YbMnGe (P-62m): theory against experiment

### Volume
| source | value | notes |
|---|---|---|
| DFT (r2SCAN) | 19.9 Å³/atom | calculated |
| lab | 19.18 Å³/atom | diffraction |